First-principles data

Crystal & Symmetry & Case & Method & Remark & Atomic volume [Å3/atom] & expt. \\
\hline
MgZn$_2$S$_3$ & R3m & - & DFT-r2SCAN & - & 20.5 & - \\
Ag1 N1 Ni3 & Pm-3m, no. 221 & biaxial ε_∥ = -3%, (001) plane & DFT-HSE06 & - & 11.0 & - \\
BaAg2Ge2 & I4/mmm & - & DFT-r2SCAN & - & 23.0 & volume 22.42 Å³/atom (diffraction) \\
AlSc2In & Cmcm & - & HSEsol & - & 20.2 & - \\
TiPt$_4$Al$_3$ & P4/mmm & - & DFT-HSE06 & - & 14.7 & - \\
Pd3PtAg2Ga2 & I4mm & - & r2SCAN+SOC & - & 15.2 & - \\
BaAg$_2$Sn$_2$ & I4/mmm & biaxial ε$_∥$ = +1.5%, (100) plane & optB88-vdW & - & 29.1 & unstrained BaAg2Sn2 (I4/mmm): volume 26.26 Å³/atom (diffraction) \\
In$_2$Te & C2/m & - & DFT-PBEsol & - & 29.4 & - \\
CuF$_3$ & P6$_3$22 & biaxial ε$_∥$ = -1%, (10$\bar{1}$0) plane & DFT-r2SCAN & - & 10.5 & - \\
CaZnO$_2$ & Cmcm & - & MACE-MPA-0 (machine-learned potential) & - & 12.9 & - \\
YNbN$_2$ & P6$_3$/mmc & biaxial ε$_∥$ = +3%, (0001) plane & optB86b-vdW & - & 12.6 & - \\
Sc3RuAl3Sn2 & P-62m & - & rev-vdW-DF2 & - & 19.5 & - \\
InSbO$_4$ & I$\bar{4}$ & - & DFT-PBEsol & doubtful: it relaxed to a cell whose proportions differ from the given one's by over 8% & 21.9 & - \\
Ca$_3$BBiO$_3$ & P6$_3$/mmc & - & r2SCAN+D4 & - & 18.4 & - \\
SrNi2Si2 & I4/mmm & - & DFT-HSE06 & - & 16.9 & - \\
wurtzite ZnS & P6$_3$mc & - & DFT (LDA) & - & 18.6 & volume 19.81 Å³/atom (diffraction) \\
TaRuNiAl & P4mm & - & AM05 & - & 13.8 & - \\
Rh2Cu3 & R-3m & - & DFT-r2SCAN & - & 12.6 & - \\
Ca$_3$MgCu$_2$ & P4/mmm & biaxial ε$_∥$ = +0.5%, (100) plane & DFT-PBEsol & - & 24.3 & - \\
La3AuS6 & P-1 & -1.2% biaxial strain in the (001) plane & DFT-PBEsol & - & 24.6 & - \\
Sc$_2$TeS & R3m & biaxial ε$_∥$ = +1%, (11$\bar{2}$0) plane & DFT-PBEsol & - & 20.5 & - \\
Ca$_2$Mg$_3$Pd$_2$ & C2/m & biaxial ε$_∥$ = +2%, (001) plane & DFT-HSE06 & - & 23.7 & - \\
chalcopyrite CuBSe$_2$ & - & - & DFT (LDA) & - & 16.1 & - \\
NbS & P$\bar{6}$m2 & biaxial ε$_∥$ = +1%, (10$\bar{1}$0) plane & DFT-r2SCAN & - & 15.8 & unstrained NbS (P-6m2): volume 15.55 Å³/atom (diffraction) \\
Hg$_5$SSe$_4$ & R3m & - & Stillinger-Weber (force field) & - & 27.5 & - \\
NaCuHgGeSSe3 & P1 & - & DFT-HSE06 & - & 25.1 & - \\
CuNbO$_3$ & C2/m & - & r2SCAN+D3(BJ)-ATM & - & 13.4 & volume 13.54 Å³/atom (diffraction) \\
TiNbAu & P4/nmm & +2.4% uniaxial deformation along [100] & DFT-r2SCAN & - & 17.4 & - \\
TiNbCN & R$\bar{3}$m & - & r2SCAN+SOC & - & 10.4 & - \\
LaMnAsO$_6$ & P312 & - & DFT-HSE06 & - & 12.1 & - \\
InAl$_3$AsSb$_3$ & Cm & - & DFT-r2SCAN & - & 29.0 & - \\
chalcopyrite AgGaSe$_2$ & I$\bar{4}$2d & - & DFT-PBEsol & - & 24.3 & volume 24.42 Å³/atom (diffraction) \\